Calculations on TaPd (P4/nmm) (ε_[100] = -1%, uniaxial) with MS-PBEl yield a calculated band gap of 0.00 eV. Calculations on K2InBiI6 (R3) with r2SCAN meta-GGA yield a volume of 47.4 Å³ per atom. Calculations on In₆GaP₆Sb (R3m) with PET-OMAD-S (machine-learned potential) yield a bulk modulus of 60 GPa. Calculations on CsKSe (P4/nmm) with AM05 yield a median energy of the optical transitions of 5.064 eV. With r2SCAN meta-GGA, we obtain for BaVO3 (P21/m) a bulk modulus of 78 GPa. Calculations on Ru₂CoAl (P4/mmm) with r2SCAN meta-GGA yield a net magnetic moment of 0.69 μB per atom. With MN12-SX, we obtain for Mg₂HgZnSeTe₃ (Amm2) a calculated band gap of 1.49 eV. With MACE-MPA-0 (machine-learned potential), we obtain for Au₆In₅ (C2/m) a bulk modulus of 63 GPa. Calculations on Ge₃SSe₃Te₂ (P3m1) (ε_biax = -1.2% in the (0001) plane) with r2SCAN+D3(BJ) yield a strain normal to the (0001) plane of 0.882 %. Calculations on C₂H₇N₃O₂ (P-1) (pressure: 4 GPa) with MS1 yield a hole mass (harmonic mean over directions) of 2.768 m_e. Calculations on Fe₆TlGe (P4/mmm) with GGA-PBEsol yield a net magnetic moment of 1.69 μB per atom. Calculations on NCl (P-1) with HSE06 hybrid DFT yield a calculated smallest direct gap of 4.438 eV. With TASK, we obtain for FeTeCl₇ (P1) (pressure: 8 GPa) a net magnetic moment of 0.56 μB per atom. Calculations on Ba3Cr2O8 (R-3m) (+1.5% biaxial strain in the (10-10) plane) with HSE06 hybrid DFT yield a calculated band gap of 2.16 eV. With WC, we obtain for TlGaF₆ (R-3) (remark: doubtful) a hole mass (harmonic mean over directions) of 2.755 m_e. With r2SCAN meta-GGA, we obtain for LiCa₂AgCl₆ (R3) (pressure: 0.5 GPa) a volume of 24.2 Å³ per atom. Calculations on Hg₃Zn₃Se₄Te₂ (P3m1) (uniaxially strained by -4.5% along [0001], zero transverse strain) with Stillinger-Weber (force field) yield an energy relative to the unstrained cell of 16.49 meV/atom and a uniaxial stress, positive in tension of -4.481 GPa. Calculations on TiMnGaC (P-6m2) with TM yield a density of states within about 0.2 eV of the Fermi level of 0.574 states/eV per atom, a spin polarisation near the Fermi level of -21.27 % and a largest spin moment on one atom of 1.525 μB. Calculations on Mo₂WPt₆Cu₃ (Cmmm) (biaxially strained by +2% in the (001) plane, cell otherwise fixed) with GGA-PBEsol yield a density of states within about 0.4 eV of the Fermi level of 0.568 states/eV per atom, an energy relative to the unstrained cell of 18.99 meV/atom and a mean in-plane stress, positive in tension of 10.07 GPa. With mBEEF, we obtain for VPt₂S₆ (R-3) (FM state) a net magnetic moment of 0.13 μB per atom. With LDA+SOC, we obtain for MoGaOF₂ (P4/mmm) (remark: doubtful) a net magnetic moment of 0.00 μB per atom. Calculations on Sr₂TeI₂ (R-3m) with DFT-LDA yield a mean electron effective mass of 0.52 electron masses. With GGA-PBEsol, we obtain for zinc blende Si₀.₅Sn₀.₅ (ε_biax = -0.75% in the (111) plane) a mean electron effective mass of 0.13 electron masses. Calculations on LiZrRhPb (F-43m) with GGA-PBEsol yield a shear modulus (Hill average) of 58.42 GPa, a Young's modulus (Hill average) of 151.9 GPa, an elastic constant C11 of 178.3 GPa, an elastic constant C12 of 101.2 GPa and an elastic constant C44 of 77.19 GPa. Calculations on TaV₂Si₆ (C222) (pressure: 2.5 GPa) with r2SCAN meta-GGA yield a lattice constant a of 4.632 Å, a lattice constant b of 7.950 Å, a lattice constant c of 6.380 Å, a density of 6.380 g/cm³, a mean distance to the nearest neighbour of 2.478 Å and a shortest distance from Ta to its first shell of neighbours of 2.575 Å. In experiments on RuO2 (P42/mnm), the volume is 10.45 Å³/atom (diffraction). Calculations on RuO2 (C2/m) with GGA-PBEsol yield a volume of 11.0 Å³ per atom. With r2SCAN meta-GGA, we obtain for SrCoS2 (P4/nmm) (remark: doubtful: the cells may be in different spin or electronic states, so their differences needn't come from the stated change) a density of states within about 0.2 eV of the Fermi level of 0.581 states/eV per atom. Calculations on InP (Pm-3m) with GW (G0W0@PBEsol) (remark: doubtful: the k-mesh, or the interpolation on it, may be too coarse) yield a density of states within about 0.2 eV of the Fermi level of 0.628 states/eV per atom. With r2SCAN+D3(BJ), we obtain for carbon dioxide (Pnma) a calculated band gap of 7.34 eV. With HSE06 hybrid DFT, we obtain for ordered Ge₁.₅Si₁.₅N₄ (R3) (ε_biax = +1.5% in the (0001) plane) a calculated smallest direct gap of 4.349 eV. With PET-OMat-S (machine-learned potential), we obtain for Ti3Cu2Al (P4/mmm) a lowest optical phonon at the zone centre (negative if imaginary) of 107.6 cm⁻¹. With PET-MAD-S 1.6 (machine-learned potential), we obtain for Pd₂Au₃AgIn₃ (P-62m) a formation energy of -0.24 eV per atom.